Calculations on the (110) surface of LaAlO3 (Imma) (ending in half a plane of LaO3 over Al, from the bulk band edges) with HSE yield an electron affinity of 1.7 eV.
Calculations on a (0001) slab of CaMoF6 (R-3, no. 148) (outermost layer Ca, subsurface 3 F, from the bulk band edges) with HSE yield an electron affinity of 5.4 eV.
With HSE, we obtain for a (311) slab of B1 MgSe (outermost layer a half layer of Mg, subsurface Se, from the bulk band edges) an electron affinity of 2.7 eV.
With r²SCAN+rVV10, we obtain for the (100) surface of Ba2LaAlSe5 (Cmc21) (ending in Ba2LaAlSe5 over Ba2LaAlSe5, from the bulk band edges) an electron affinity of 3.0 eV.
Calculations on the (10-14) surface of SrZr(BO3)2 (R-3) (ending in O over O and SrZrB2O2, from the bulk band edges) with HSE yield an electron affinity of 1.3 eV.
Calculations on a (001) slab of BaSO4 (Pnma, no. 62) (outermost layer O, subsurface O and Ba, from the bulk band edges) with r²SCAN yield an electron affinity of 0.2 eV.
With r²SCAN+rVV10, we obtain for a (110) slab of AgGaTeSe (Cc, no. 9) (outermost layer Ag, subsurface Te and Ag, from the bulk band edges) an electron affinity of 4.3 eV.
Calculations on a (001) slab of anti-Ruddlesden–Popper Ba4As2O (outermost layer Ba, subsurface As, from the bulk band edges) with HSE yield an electron affinity of 2.2 eV.
With HSE, we obtain for a (001) slab of angelellite (Fe4O3(AsO4)2) (P-1, no. 2) (outermost layer O, subsurface FeO, from the bulk band edges) an electron affinity of 4.2 eV.
With r²SCAN+U+rVV10, we obtain for a (010) slab of C2H7FeO8P (P21/c, no. 14) (outermost layer H, subsurface O, from the bulk band edges) an electron affinity of 1.6 eV.
Calculations on a (010) slab of γ-SeO2 (outermost layer O, subsurface SeO (out of SeO3), 2 O (out of SeO3), Se, O, Se, 2 O and SeO, from the bulk band edges) with r²SCAN+rVV10 yield an electron affinity of 4.6 eV.
Calculations on the (010) surface of FeB2 (Pnma) (ending in B over Fe, from the bulk band edges) with r²SCAN yield an electron affinity of 5.1 eV.
Calculations on the (001) surface of Ba2V2O7 (P-1) (ending in O over O and BaO2, from the bulk band edges) with r²SCAN yield an electron affinity of 2.3 eV.
Calculations on a (100) slab of Ca4As2S (I-42d, no. 122) (outermost layer a half layer of Ca, subsurface 2 S, from the bulk band edges) with r²SCAN yield an electron affinity of 1.5 eV.
With HSE, we obtain for the (100) surface of α-CsHF2 (I4/mcm) (ending in F over CsH, from the bulk band edges) an electron affinity of 0.3 eV.
With r²SCAN, we obtain for a (110) slab of melilite-type Ba2ZnGe2O7 (outermost layer Ba, subsurface 2 O, from the bulk band edges) an electron affinity of 1.2 eV.
With r²SCAN+rVV10, we obtain for a (210) slab of rocksalt SrSe (outermost layer a half layer of SrSe, subsurface SrSe, from the bulk band edges) an electron affinity of 2.2 eV. As measured, SrSe (Fm-3m) has an electron affinity of 1.77 eV (temperature dependence of conductivity and thermionic emission).
With r²SCAN+rVV10, we obtain for a (110) slab of MgZnSe2 (I-42d, no. 122) (outermost layer MgZnSe2, subsurface MgZnSe2, from the bulk band edges) an electron affinity of 3.7 eV.
With r²SCAN, we obtain for the (011) surface of La3NbO7 (C2221) (ending in O over O and O, from the bulk band edges) an electron affinity of 2.5 eV.
Calculations on a (110) slab of Cu2GaAlTe4 (I-4, no. 82) (outermost layer CuGaTe2, subsurface CuAlTe2, from the bulk band edges) with HSE yield an electron affinity of 3.6 eV.
Calculations on a (100) slab of rhodonite (CaMn4Si5O15) (outermost layer MnO, subsurface O, from the bulk band edges) with r²SCAN+U yield an electron affinity of 2.5 eV.
Calculations on the (001) surface of MgHgO2 (C2/c) (ending in O over MgHg, from the bulk band edges) with r²SCAN yield an electron affinity of 3.5 eV.
Calculations on a (100) slab of Nd2NCl3 (Pbcn, no. 60) (outermost layer Cl, subsurface Nd, from the bulk band edges) with HSE (remark: 4f levels left out) yield an electron affinity of 2.9 eV.
Calculations on a (010) slab of Cu2CdSnTe3Se (Cm, no. 8) (outermost layer Cu, subsurface 2 Te, from the bulk band edges) with HSE yield an electron affinity of 5.0 eV.
With r²SCAN, we obtain for a (001) slab of stannite Cu2MnSnS4 (outermost layer a half layer of Cu, subsurface 2 S, from the bulk band edges) an electron affinity of 4.5 eV.
With HSE, we obtain for a (001) slab of PbTi2O6 (C2/m, no. 12) (outermost layer O, subsurface Pb, from the bulk band edges) an electron affinity of 5.7 eV.
Calculations on a (10-11) slab of Li2CeP2 (P-3m1, no. 164) (outermost layer Li, subsurface P, from the bulk band edges) with r²SCAN yield an electron affinity of 3.5 eV.
With HSE, we obtain for a (101) slab of HTT La2NiO4 (outermost layer O, subsurface La, from the bulk band edges) an electron affinity of 1.6 eV.
With r²SCAN+rVV10, we obtain for a (110) slab of Cu2Al2Te3Se (C2, no. 5) (outermost layer Cu, subsurface Te and Cu, from the bulk band edges) an electron affinity of 3.5 eV.
With HSE, we obtain for a (110) slab of V2SiO4 (Fd-3m, no. 227) (outermost layer a half layer of V, subsurface O, from the bulk band edges) an electron affinity of 1.7 eV.
Calculations on a (0001) slab of Bi5Ga3Cl12 (R-3c, no. 167) (outermost layer Bi, subsurface 3 Cl, from the bulk band edges) with r²SCAN+rVV10 yield an electron affinity of 4.5 eV.
Calculations on a (001) slab of BiMoO4F (C2/m, no. 12) (outermost layer Bi, subsurface O2F, from the bulk band edges) with r²SCAN yield an electron affinity of 3.2 eV.